| Compound | Symmetry | Case | lab value | Functional | Remark | Result |
|---|---|---|---|---|---|---|
| tetragonal Ag6ZnGa | P4/mmm | - | - | r²SCAN | - | formation energy 0.0 eV/atom |
| orthorhombic ZrMo3S8 | Imm2 | (010) biaxial strain, ε = +1% | - | r2SCAN+D3(BJ) | - | volume 19 Å³/atom |
| tetragonal ordered Si0.5Sn0.5 | P4_122 | - | - | B1WC | - | volume 26 Å³/atom |
| 1T-TaTe2 | P-3m1 | - | - | HSE06+D3(BJ) | - | formation energy -0.4 eV/atom |
| Ti3ZrBi2P2 | P-6m2 | at 2.5 GPa | - | HSE12s+SOC | - | density of states within about 0.4 eV of the Fermi level 0.346 states/eV per atom |
| orthorhombic CaVSe3 | Pnma | - | - | r²SCAN | - | formation energy -1.3 eV/atom |
| tetragonal KLaTe4 | P4/nbm | - | - | GGA-PBEsol | doubtful: the gap is so narrow that the bands may be inverted | hole mass (harmonic mean over directions) 0.436 m_e |
| orthorhombic MnFe5CoNi | Immm | (001) biaxial strain, ε = -1.5% | - | r²SCAN | - | net magnetic moment 2.4 μB/atom |
| V6C3O | R3 | - | - | WC | - | density of states within about 0.2 eV of the Fermi level 0.530 states/eV per atom |
| CrHgO2 | R-3m | spins up-down-up-down | - | DFT-LDA | - | net magnetic moment 0.0 μB/atom |
| Cs2CeBr6 | P-3m1 | on the lattice of Cs2CeCl6 | - | HSE | - | mean distance to the nearest neighbour 2.960 Å; mean distance from the Br site to its first shell of neighbours 2.735 Å |
| In5GaAlP7 | R3m | +2.4% biaxial strain in the (0001) plane | - | r²SCAN | - | hole mass (harmonic mean over directions) 0.214 m_e; energy relative to the unstrained cell 13.02 meV/atom; mean in-plane stress, positive in tension 3.475 GPa |
| orthorhombic Y4CdAuZn2 | Pmm2 | - | - | vdW-DF-C09 | - | formation energy -0.5 eV/atom |
| rhombohedral silver cyanide | R3m | - | - | mTASK | - | calculated smallest direct gap 5.320 eV |
| tetragonal Ba2ZnF6 | I4/mmm | (110) biaxial strain, ε = -1% | - | r²SCAN | - | volume 15 Å³/atom |
| kesterite copper cadmium germanium selenide | - | - | - | HSE | - | formation energy -0.5 eV/atom |
| rhombohedral BaLaBiZrO6 | R3 | - | - | BLYP | - | formation energy -2.8 eV/atom |
| hexagonal CsAcSe2 | P6_3/mmc | keeping the CsAcTe2 lattice | - | HSE | - | calculated smallest direct gap 3.032 eV; shear modulus (Hill average) 9.01 GPa; Young's modulus (Hill average) 21.54 GPa; elastic constant C11 36.52 GPa; elastic constant C12 6.70 GPa; elastic constant C13 -0.30 GPa |
| Sm4SbSe3 | I4/mmm | -1% biaxial strain in the (001) plane | - | PET-OMat-S (machine-learned potential) | - | volume 27 Å³/atom |
| NaLiPb2S3 | Cm | - | - | HSE | - | mean electron effective mass 0.41 m_e |
| Ni7Ga3 | C2/m | - | - | HSE | - | density of states within about 0.2 eV of the Fermi level 0.288 states/eV per atom |
| ZnAs2 | Pa-3 | - | ZnAs2 (P21/c): volume 23.29 Å³/atom (diffraction) | r²SCAN | - | volume 20 Å³/atom |
| tetragonal Lu4CGa2 | I4/mmm | - | - | SevenNet-0 (machine-learned potential) | - | lowest optical phonon at the zone centre (negative if imaginary) 36.63 cm⁻¹ |
| ZnWO4 | P2/c | at 5 GPa | ZnWO4 (P2/c) at ambient pressure: volume 11.07 Å³/atom (293 K, diffraction) | MACE-MPA-0+D3(BJ) (machine-learned potential) | - | volume 11 Å³/atom |